Calculated properties

Calculations on the point defect Ta<sub>W</sub> in W<sub>2</sub>ZnLa<sub>2</sub>Ba<sub>2</sub>O<sub>12</sub> in R-3, no. 148 (1 of 4 replaced) with PBE0 yield a calculated largest energy gap near the Fermi level of 4.230 eV, a calculated gap between the highest occupied and lowest unoccupied levels of 0.000 eV, a total magnetization of the cell of 1 Bohr magnetons and a max. atomic spin moment m<sub>s</sub> of 0.178 Bohr magnetons. Measurements on undoped W2ZnLa2Ba2O12 (R-3) find a band gap of 3.75 eV (powder, diffuse reflectance).
Calculations on the point defect Be<sub>Mg</sub> in NiAs-type MgTe in P6<sub>3</sub>/mmc, no. 194 (dopant: Be, 5.56%) with HSE06 hybrid DFT yield a calculated largest energy gap near the Fermi level of 1.483 eV and a calculated gap between the highest occupied and lowest unoccupied levels of 1.483 eV. As measured, undoped MgTe (phase not stated) has a band gap of 3.49 eV.
Calculations on HfMgN<sub>2</sub> in R-3m, no. 166 with HSE06 hybrid DFT yield a calculated largest energy gap near the Fermi level of 2.241 eV and a calculated gap between the highest occupied and lowest unoccupied levels of 2.241 eV.
Calculations on the neutral point defect V<sub>O</sub> (site 3 of 4) in monoclinic W<sub>2</sub>LuKO<sub>8</sub> (48 atoms/cell) with DFT (PBEsol) yield a calculated largest energy gap near the Fermi level of 2.995 eV and a calculated gap between the highest occupied and lowest unoccupied levels of 0.320 eV.
Calculations on the neutral point defect V<sub>H</sub> in PdKCsH<sub>4</sub> in I-4m2, no. 119 (56 atoms/cell) with HSE06 hybrid DFT yield a calculated largest energy gap near the Fermi level of 1.705 eV, a calculated gap between the highest occupied and lowest unoccupied levels of 1.657 eV, a total magnetization of the cell of 1 Bohr magnetons and a max. atomic spin moment m<sub>s</sub> of 0.215 Bohr magnetons.
With HSE06 hybrid DFT, we obtain for a Br substitutional on O in 2H-NiBaO3 (8.33% Br) a calculated largest energy gap near the Fermi level of 2.290 eV, a calculated gap between the highest occupied and lowest unoccupied levels of 2.290 eV, a total magnetization of the cell of 1 Bohr magnetons and a max. atomic spin moment m<sub>s</sub> of 0.879 Bohr magnetons.
With HSE06+D3(BJ), we obtain for the point defect Cl<sub>S</sub> (site 3 of 4) in ZrHfS<sub>2</sub>Se<sub>2</sub> in P3m1, no. 156 (1 of 12 replaced) (remark: doubtful) a calculated largest energy gap near the Fermi level of 0.890 eV, a total magnetization of the cell of 0.500 Bohr magnetons and a max. atomic spin moment m<sub>s</sub> of 0.105 Bohr magnetons.
Calculations on the neutral point defect Si<sub>Ge</sub> (site 3 of 3) in Ge<sub>3</sub>Si<sub>11</sub> in Cm, no. 8 (28 atoms/cell) with GW (G0W0 from r2SCAN) yield a calculated largest energy gap near the Fermi level of 1.102 eV and a calculated gap between the highest occupied and lowest unoccupied levels of 1.102 eV.
With HSE06 hybrid DFT, we obtain for ZnTl<sub>2</sub>I<sub>4</sub> in P2<sub>1</sub>, no. 4 a calculated largest energy gap near the Fermi level of 3.707 eV and a calculated gap between the highest occupied and lowest unoccupied levels of 3.707 eV.
With DFT (PBEsol), we obtain for a neutral Cd-on-Mg antisite in MgCd5S6 in P3m1 (48-atom cell) a calculated largest energy gap near the Fermi level of 1.261 eV and a calculated gap between the highest occupied and lowest unoccupied levels of 1.261 eV.
Calculations on the neutral point defect P<sub>In</sub> (site 1 of 3) in ordered In<sub>0.5</sub>Al<sub>0.5</sub>P in Cm, no. 8 (36 atoms/cell) with evGW@r2SCAN (remark: doubtful) yield a calculated largest energy gap near the Fermi level of 1.146 eV. Experiment gives In0.5Al0.5P (alloy, F-43m) a smallest direct gap of 2.69 eV (film, 5 K).
With DD-r2SCANH, we obtain for the point defect Ag<sub>Cu</sub> in stannite SnCu<sub>2</sub>MgS<sub>4</sub> (dopant: Ag, 12.5%) a calculated largest energy gap near the Fermi level of 1.659 eV and a calculated gap between the highest occupied and lowest unoccupied levels of 1.659 eV. In the lab, undoped SnCu2MgS4 (I-42m) shows a band gap of 1.6 eV.
Calculations on the neutral point defect V<sub>Te</sub> in WSeTe in Pmmn, no. 59 (24 atoms/cell) with r2SCAN+rVV10 yield a calculated largest energy gap near the Fermi level of 0.550 eV and a calculated gap between the highest occupied and lowest unoccupied levels of 0.550 eV.
Calculations on the point defect In<sub>Ge</sub> in CdK<sub>2</sub>GeO<sub>4</sub> in I-4, no. 82 (1 of 4 replaced) with HSE06 hybrid DFT yield a calculated largest energy gap near the Fermi level of 2.800 eV, a calculated gap between the highest occupied and lowest unoccupied levels of 0.703 eV, a total magnetization of the cell of 1 Bohr magnetons and a max. atomic spin moment m<sub>s</sub> of 0.216 Bohr magnetons.
Calculations on the point defect I<sub>Te</sub> in Pb<sub>4</sub>S<sub>2</sub>SeTe in P4mm, no. 99 (1 of 4 replaced) with HSE06 hybrid DFT yield a calculated largest energy gap near the Fermi level of 0.878 eV and a calculated gap between the highest occupied and lowest unoccupied levels of 0.000 eV.
With RS-DDH, we obtain for the point defect Tl<sub>K</sub> in ScLiK<sub>2</sub>Cl<sub>6</sub> in I4/m, no. 87 (1 of 10 replaced) a calculated largest energy gap near the Fermi level of 6.776 eV and a calculated gap between the highest occupied and lowest unoccupied levels of 6.776 eV.